1. Co2CuNi in I4/mmm: EAM (force field) mean atomic volume 11.2 Å³/atom
2. HfMoO4 in Cmmm: PBEsol mean atomic volume 11.8 Å³/atom
3. Bi2CaMg2 in P-3m1: PBEsol mean atomic volume 29.5 Å³/atom [measured: volume 29.57 Å³/atom (173 K, diffraction)]
4. WCo3PtNi3 in P-4m2: CHGNet 0.3.0 (machine-learned potential) mean atomic volume 11.9 Å³/atom
5. BaNbO6PbZr in P4mm, at 5 GPa: r2SCAN mean atomic volume 13.7 Å³/atom
6. MnFe2Si in Fm-3m: PBEsol mean atomic volume 10.5 Å³/atom [measured: volume 10.92 Å³/atom (diffraction)]
7. Ga2SeS in R3m: PBE+D3(BJ) mean atomic volume 23.1 Å³/atom
8. ordered Sn0.5Si0.5O2 in P2, at 6 GPa: MACE-MPA-0 (machine-learned potential) mean atomic volume 11.4 Å³/atom
9. alpha-lithia: PBEsol mean atomic volume 8.4 Å³/atom [measured: volume 8.22 Å³/atom (diffraction)]
10. Al3Co3TaTi in Pmm2, at 4.5 GPa: EAM (force field) (remark: doubtful: it relaxed to a cell whose proportions differ from the given one's by over 8%) mean atomic volume 14.1 Å³/atom
11. IMg2P in P3m1: LDA mean atomic volume 29.0 Å³/atom
12. ordered Sn0.375Ge0.625 in Pm: GFN1-xTB (tight binding) mean atomic volume 27.2 Å³/atom